Calculated properties

Calculations on rhombohedral CdAlAsSe (#160) with r²SCAN+rVV10, harmonic yield a lowest Γ-point optical phonon frequency (r2SCAN, negative if imaginary) of 49 1/cm, a r2SCAN maximum zone-center phonon frequency without the nonanalytic correction of 394 1/cm, a lowest phonon frequency at cell-doubling wave vectors from r2SCAN (negative values denote imaginary modes) of 4 1/cm, a largest imaginary phonon frequency (r2SCAN, given as negative, 0 if none) of 0 1/cm, a r²SCAN maximum phonon frequency ω_max of 398 1/cm and a r2SCAN phonon frequency averaged over all modes of 160 1/cm.
With r²SCAN, harmonic, we obtain for Na3As-type sodium antimonide a lowest Γ-point optical phonon frequency (r2SCAN, negative if imaginary) of 47 1/cm, a r2SCAN maximum zone-center phonon frequency without the nonanalytic correction of 203 1/cm, a lowest phonon frequency at cell-doubling wave vectors from r2SCAN (negative values denote imaginary modes) of 31 1/cm, a largest imaginary phonon frequency (r2SCAN, given as negative, 0 if none) of -15 1/cm and a r²SCAN maximum phonon frequency ω_max of 217 1/cm.
With harmonic phonons (r²SCAN, with PBEsol+U's Born charges), we obtain for FeGa7Al24N32 (Cm) (element: Fe) a lowest Γ-point optical phonon frequency (r2SCAN, negative if imaginary) of 161 1/cm, a r2SCAN maximum zone-center phonon frequency without the nonanalytic correction of 817 1/cm, a lowest phonon frequency at cell-doubling wave vectors from r2SCAN (negative values denote imaginary modes) of 105 1/cm, a largest imaginary phonon frequency (r2SCAN, given as negative, 0 if none) of 0 1/cm, a r²SCAN maximum phonon frequency ω_max of 864 1/cm and a r2SCAN phonon frequency averaged over all modes of 502 1/cm.
With r²SCAN, harmonic, we obtain for cubic Sc3SnN (#221) a lowest Γ-point optical phonon frequency (r2SCAN, negative if imaginary) of 153 1/cm, a r2SCAN maximum zone-center phonon frequency without the nonanalytic correction of 478 1/cm, a lowest phonon frequency at cell-doubling wave vectors from r2SCAN (negative values denote imaginary modes) of 76 1/cm, a largest imaginary phonon frequency (r2SCAN, given as negative, 0 if none) of 0 1/cm, a r²SCAN maximum phonon frequency ω_max of 478 1/cm and a r2SCAN phonon frequency averaged over all modes of 239 1/cm.
Calculations on AuSc7Hf16N16 (Fmmm) with r²SCAN, harmonic yield a lowest Γ-point optical phonon frequency (r2SCAN, negative if imaginary) of -82 1/cm, a r2SCAN maximum zone-center phonon frequency without the nonanalytic correction of 577 1/cm, a lowest phonon frequency at cell-doubling wave vectors from r2SCAN (negative values denote imaginary modes) of -81 1/cm, a largest imaginary phonon frequency (r2SCAN, given as negative, 0 if none) of -82 1/cm and a r²SCAN maximum phonon frequency ω_max of 582 1/cm.
With r²SCAN, harmonic, we obtain for orthorhombic Ca3Ga4 (#71) a lowest Γ-point optical phonon frequency (r2SCAN, negative if imaginary) of 61 1/cm, a r2SCAN maximum zone-center phonon frequency without the nonanalytic correction of 222 1/cm, a lowest phonon frequency at cell-doubling wave vectors from r2SCAN (negative values denote imaginary modes) of 42 1/cm, a largest imaginary phonon frequency (r2SCAN, given as negative, 0 if none) of 0 1/cm, a r²SCAN maximum phonon frequency ω_max of 242 1/cm and a r2SCAN phonon frequency averaged over all modes of 137 1/cm.
With r²SCAN, harmonic, we obtain for ZnTiN2 (R-3m) a lowest Γ-point optical phonon frequency (r2SCAN, negative if imaginary) of -139 1/cm, a r2SCAN maximum zone-center phonon frequency without the nonanalytic correction of 667 1/cm, a lowest phonon frequency at cell-doubling wave vectors from r2SCAN (negative values denote imaginary modes) of -127 1/cm, a largest imaginary phonon frequency (r2SCAN, given as negative, 0 if none) of -139 1/cm and a r²SCAN maximum phonon frequency ω_max of 678 1/cm.
Calculations on tetragonal lanthanum vanadate (#141) with r²SCAN, harmonic yield a lowest Γ-point optical phonon frequency (r2SCAN, negative if imaginary) of 84 1/cm, a r2SCAN maximum zone-center phonon frequency without the nonanalytic correction of 884 1/cm, a lowest phonon frequency at cell-doubling wave vectors from r2SCAN (negative values denote imaginary modes) of 33 1/cm, a largest imaginary phonon frequency (r2SCAN, given as negative, 0 if none) of 0 1/cm, a r²SCAN maximum phonon frequency ω_max of 942 1/cm and a r2SCAN phonon frequency averaged over all modes of 368 1/cm. In the lab, LaVO4 (monazite, P21/c) shows a highest zone-centre phonon of 881 cm⁻¹ (infrared).
With r²SCAN+rVV10, harmonic, we obtain for orthorhombic Mg2CdSeS2 (#36) a lowest Γ-point optical phonon frequency (r2SCAN, negative if imaginary) of 51 1/cm, a r2SCAN maximum zone-center phonon frequency without the nonanalytic correction of 351 1/cm, a lowest phonon frequency at cell-doubling wave vectors from r2SCAN (negative values denote imaginary modes) of 40 1/cm, a largest imaginary phonon frequency (r2SCAN, given as negative, 0 if none) of 0 1/cm, a r²SCAN maximum phonon frequency ω_max of 402 1/cm and a r2SCAN phonon frequency averaged over all modes of 207 1/cm.
With r²SCAN, harmonic, we obtain for Ca8Pt7CF48 (R-3) a lowest Γ-point optical phonon frequency (r2SCAN, negative if imaginary) of 30 1/cm, a r2SCAN maximum zone-center phonon frequency without the nonanalytic correction of 718 1/cm, a lowest phonon frequency at cell-doubling wave vectors from r2SCAN (negative values denote imaginary modes) of 21 1/cm, a largest imaginary phonon frequency (r2SCAN, given as negative, 0 if none) of 0 1/cm, a r²SCAN maximum phonon frequency ω_max of 729 1/cm and a r2SCAN phonon frequency averaged over all modes of 296 1/cm.
Calculations on orthorhombic BaCuScS3 (#63) with r²SCAN, harmonic yield a lowest Γ-point optical phonon frequency (r2SCAN, negative if imaginary) of 65 1/cm, a r2SCAN maximum zone-center phonon frequency without the nonanalytic correction of 316 1/cm, a lowest phonon frequency at cell-doubling wave vectors from r2SCAN (negative values denote imaginary modes) of 41 1/cm, a largest imaginary phonon frequency (r2SCAN, given as negative, 0 if none) of 0 1/cm, a r²SCAN maximum phonon frequency ω_max of 348 1/cm and a r2SCAN phonon frequency averaged over all modes of 186 1/cm.
Calculations on tetragonal Hf3Sn (#86) with r²SCAN+rVV10, harmonic yield a lowest Γ-point optical phonon frequency (r2SCAN, negative if imaginary) of -39 1/cm, a r2SCAN maximum zone-center phonon frequency without the nonanalytic correction of 216 1/cm, a lowest phonon frequency at cell-doubling wave vectors from r2SCAN (negative values denote imaginary modes) of -35 1/cm, a largest imaginary phonon frequency (r2SCAN, given as negative, 0 if none) of -39 1/cm and a r²SCAN maximum phonon frequency ω_max of 216 1/cm.